At the r2SCAN+rVV10 level, Rb3AcBr6 (P2_1/c) shows a volume of 40.8 Å³/atom.

According to HSE06, orthorhombic BeSiN2 (Pna21) has a formation energy of -1.31 eV/atom.

At the r2SCAN+rVV10 level, Y6NiCl10 (P-1) shows a density of 3.46 g/cm³, an energy above competing phases of -18 meV/atom and a cohesive energy of 4.81 eV/atom.

At the r2SCAN+rVV10 level, LuO(SH) (P4/nmm) shows a net magnetic moment of 0.00 μB/atom.

At the r2SCAN level, SrMgAsF (P4/nmm) shows a density of 4.11 g/cm³, an energy above competing phases of 19 meV/atom and a cohesive energy of 4.11 eV/atom.

At the r2SCAN+rVV10 level, CoCr2Se4 (C2/m) shows a density of 6.09 g/cm³ and a cohesive energy of 4.01 eV/atom.

At the HSE06 level, TlVMo3S8 (R-3m) shows a computed least direct gap of 1.84 eV.

According to r2SCAN+U, K2CoO3 (Cmcm) has a largest atomic moment of 2.11 μB, a magnetisation of 0.00 T and a lead of parallel spins over the best other order of -38 meV per magnetic atom.

At the r2SCAN level, cadmium titanate (P2_1/c) shows a density of 6.01 g/cm³, an energy above competing phases of 55 meV/atom and a cohesive energy of 5.35 eV/atom. When CdTiO3 (orthorhombic, Pnma) is measured, the density is 6.5 g/cm³ (298 K).

At the r2SCAN level, HfCu2Ga5 (I4/mmm) shows a bulk modulus of 112 GPa.

At the PBE linear response level, perovskite strontium cobaltite (transition: Curie) shows a Curie-Weiss temperature by linear response of 1026 K and a magnon bandwidth by linear response of 589 meV.

According to r2SCAN, K2CuPd3O6 (R-3m) (remark: the magnetic order is undecided) has a largest atomic moment of 0.99 μB, a magnetisation of 0.18 T, a size of the spin polarisation at Fermi level of 100 % and a lead of parallel spins over the best other order of 0.0 meV per magnetic atom.

According to r2SCAN, K2CoH7 (Cmcm) (no spin) has a density of 1.92 g/cm³ and a cohesive energy of 2.46 eV/atom.

At the HSE06 level, alpha-yttrium pyrosilicate shows a computed band gap of 6.54 eV.

According to r2SCAN, TaNbIr2 (P4/mmm) has a formation energy of -0.62 eV/atom.

At the HSEsol level, K2LiScP2 (Pccm) shows a formation energy of -0.89 eV/atom.

According to r2SCAN+U+rVV10, V3HBr5 (Cmcm) (remark: the magnetic order is undecided) has a largest atomic moment of 2.20 μB and a magnetisation of 0.16 T.

According to HSE06, Ir5Se6Br3 (P1) has a computed least direct gap of 1.16 eV.

According to r2SCAN+U, Mg3MnO4 (Pm-3m) has a bulk modulus of 161 GPa.

At the r2SCAN+U level, Ca5Mn4O10 (C2) shows a formation energy of -2.66 eV/atom.

According to r2SCAN+U, Ag3Ni2F7 (C2/m) has a computed least direct gap of 1.57 eV.

According to r2SCAN, Rb3Nb5O10 (Amm2) has a formation energy of -2.54 eV/atom.

At the r2SCAN level, WMo2Co3P3 (Amm2) shows a shear modulus of 141 GPa and a Young's modulus of 361 GPa.

According to r2SCAN, Be4CoS5 (I-4) has a computed band gap of 1.91 eV.

According to PBE, mazorite (barium orthophosphate) has a net magnetic moment of 0.00 μB/atom.

According to r2SCAN, lanthanum metaborate (C2/c) has a density of 4.20 g/cm³ and a cohesive energy of 6.93 eV/atom. In the lab, LaB3O6 (C2/c) shows a density of 4.219 g/cm³ (single crystal, calculated from X-ray cell).

At the r2SCAN level, SrCuSF (P4/nmm) shows a density of 5.01 g/cm³, an energy above competing phases of -17 meV/atom and a cohesive energy of 4.69 eV/atom.

According to a Pourbaix diagram (r2SCAN+U, with tabulated energies of ions and oxides), MnSnO4 (I41md) has a largest share of its atoms other than O and H that dissolve or leave as gas at pH 0 from 1.23 to 1.8 V of 50 %, a volume of the solids with oxygen that it turns into where it is least stable at pH 0 from 1.23 to 1.8 V, over its own of 0.6 and a largest driving force to decompose in water at pH 0 from 1.23 to 1.8 V of 0.17 eV per atom.

At the r2SCAN level, Nb10C7 (C2/m) shows a centre of the filled Nb d states of -3.33 eV.

According to r2SCAN, Co9H (I4/mmm) has a largest atomic moment of 1.99 μB, a magnetisation of 1.91 T, a size of the spin polarisation at Fermi level of 64 % and a lead of parallel spins over the best other order of 282.2 meV per magnetic atom.

According to r2SCAN+U, Rb2MnF5 (P4/mmm) has a formation energy of -3.00 eV/atom.

At the r2SCAN level, MgNi2O2(BO3) (P2/m) (remark: the magnetic order is undecided) shows a net magnetic moment of 0.11 μB/atom.